DFT results

According to rMGGAC, Ir2SbAsSe2 (P21, No. 4) (-2.25% uniaxial strain along [001]) has a calculated lowest direct bandgap of 1.969 eV. According to PBEsol, TaFe2In (Fm-3m, No. 225) has a volume of 13.8 Å3/atom. At the PBEsol level, Pb3GeSe4 (P4/mmm, No. 123) (on the lattice of Pb3SnSe4) shows a lowest optical phonon frequency at Γ (imaginary shown as negative) of -115.1 1/cm. At the optB88-vdW level, TlZnF3 (Pm-3m, No. 221) shows a volume of 14.6 Å3/atom. According to SCAN0, YSH (P63/mmc, No. 194) (+2% biaxial strain in the (11-20) plane) has a volume of 15.5 Å3/atom. At the HSE06 level, Cs4Br2IClF4 (Amm2, No. 38) shows a calculated band gap of 3.71 eV. At the PBEsol level, delafossite AgGaO2 (R-3m, No. 166) (+3% uniaxial strain along [1-100], other dimensions held) shows an energy relative to the unstrained structure of 6.887 meV per atom and a uniaxial stress (tension positive) of 6.625 GPa. At the HSE06 level, Hf5Cd (P4/mmm) shows a DOS near EF (about ±0.2 eV) of 0.801 states/eV per atom, a polycrystalline shear modulus in the Voigt-Reuss-Hill approximation of 62.17 GPa, a VRH-averaged elastic modulus E of 155.0 GPa, a stiffness matrix element C11 of 197.8 GPa, a stiffness matrix element C12 of 29.81 GPa and a stiffness matrix element C13 of 80.44 GPa. According to AM05, CaMgAu2In2 (P-3m1, No. 164) has a DOS near EF (about ±0.2 eV) of 0.402 states/eV per atom. At the r²SCAN+rVV10 level, stannite-type Cu2CoSnS4 (remark: not the ground state) shows a volume of 19.1 Å3/atom. When it is measured, the volume is 19.63 Å³/atom (diffraction). At the PET-MAD-S 1.6 (machine-learned potential) level, Ba3La (P4/mmm, No. 123) shows a B0 of 10 GPa. According to PBEsol, InGa4Sb5 (R3m, No. 160) (-1.2% biaxial strain in the (0001) plane) (remark: without LO-TO splitting) has a top zone-centre optical mode of 219 1/cm.